First-principles data

r²SCAN run on MgZr2Zn (P4/mmm, tetragonal) finished: average DOS within approximately ±0.2 eV of the Fermi level = 0.825 states/eV per atom, polarization-averaged intraband plasma energy = 4.357 eV, in-plane Drude plasma frequency = 4.687 eV, unscreened plasma frequency along c = 3.609 eV, directionally averaged resistivity–mean free path product = 11.77 10⁻¹⁶ Ω m², ρ0λ within the basal plane = 10.01 10⁻¹⁶ Ω m²
HSE run on fluorite-type MgH2 finished: average DOS within approximately ±0.2 eV of the Fermi level = 0.044 states/eV per atom
GGA-PBEsol run on Zr4CuZn (P4/mmm, tetragonal), fixed Ti4CuZn cell finished: min. optical phonon freq. at Γ (imag. as negative) = 74.20 cm⁻¹
N12 run on VFeCoGa (F-43m), +1.6% biaxial strain in the (001) plane (remark: without LO-TO splitting) finished: maximum zone-center phonon frequency (no LO-TO splitting) = 254 cm⁻¹
r²SCAN run on CsNa2SbSe2S2 (Fmm2, orthorhombic) finished: average high-frequency dielectric constant = 3.896, zero-frequency electronic refractive index (directional average) = 1.974
WC run on La2AgCuSi2 (P-6m2, hexagonal) finished: formation enthalpy = -0.58 eV atom⁻¹
r2SCAN-L run on Rh3Pt3Au2Zn4 (I4/mmm, tetragonal), -2.4% [001] uniaxial strain, lateral dimensions fixed finished: average DOS within approximately ±0.4 eV of the Fermi level = 0.657 states/eV per atom
HSE06+D3(BJ) run on CuC2N2Se2 (P-1, triclinic) finished: formation enthalpy = 0.41 eV atom⁻¹
OFR2 run on HfTiGe2Si2 (C2, monoclinic) (remark: doubtful: it includes the strain energy of another functional's geometry) finished: formation enthalpy = -0.43 eV atom⁻¹
r²SCAN run on YBiO2S (P3m1) finished: reciprocal of the direction-averaged inverse hole effective mass = 0.661 mₑ
r²SCAN run on BeZn4Se2Te3 (Cm, monoclinic), external pressure of 3 GPa finished: min. optical phonon freq. at Γ (imag. as negative) = 46.85 cm⁻¹, average high-frequency dielectric constant = 7.167, zero-frequency electronic refractive index (directional average) = 2.677
r2SCAN+D3(BJ) run on AlNbO4 (I-4m2, tetragonal), initial symmetry I-4m2 (remark: doubtful) finished: CBM effective mass = 0.57 mₑ
r2SCAN+D3(BJ) run on Sc6In3P2N (C2/m, monoclinic) finished: formation enthalpy = -1.16 eV atom⁻¹
GGA-PBEsol run on hexagonal ZnS finished: V/N = 19.2 A^3/atom [measured: volume 19.81 Å³/atom (diffraction)]
PET-MAD-S 1.6 (machine-learned potential) run on La2Ir2GeSi (P4mm, tetragonal) finished: formation enthalpy = -0.91 eV atom⁻¹
PET-OMat-S (machine-learned potential) run on MgCd4Te5 (I-4m2) finished: V/N = 36.0 A^3/atom
GGA-PBEsol run on RbMgAgTe2 (I-4m2) finished: second-order elastic constant C33 = 35.82 GPa, second-order elastic constant C44 = 7.98 GPa, VRH Poisson's ratio = 0.298, longitudinal acoustic velocity (polycrystalline average) = 2.718 km s⁻¹, isotropic aggregate VS = 1.458 km s⁻¹, θD from elastic constants = 154.7 K
MACE-MPA-0 (machine-learned potential) run on Ag4CuAu3Bi4 (I-42m) finished: min. optical phonon freq. at Γ (imag. as negative) = 13.76 cm⁻¹
GGA-PBEsol run on Ca2AlGa3Te8 (Pm, monoclinic) finished: longitudinal acoustic velocity (polycrystalline average) = 3.175 km s⁻¹, isotropic aggregate VS = 1.815 km s⁻¹, θD from elastic constants = 192.8 K
MACE-MPA-0+D3(BJ) (machine-learned potential) run on InSe (C2/m) finished: min. optical phonon freq. at Γ (imag. as negative) = 37.23 cm⁻¹
HSE run on InGa3N3As (Cm, monoclinic), +3% equibiaxial strain in (010) finished: calculated band gap = 0.00 eV
r²SCAN run on B20 NiSi (P2_13, cubic), uniaxial strain ε = +2.4% along [111] finished: average DOS within approximately ±0.2 eV of the Fermi level = 0.315 states/eV per atom, E_strain = 4.104 meV/atom, uniaxial stress (+ tensile, − compressive) = 4.604 GPa
r2SCAN+SOC run on NbSiAs (P4/nmm, tetragonal) finished: formation enthalpy = -0.65 eV atom⁻¹
r²SCAN run on VPdS2 (P-6m2, hexagonal) finished: V/N = 15.9 A^3/atom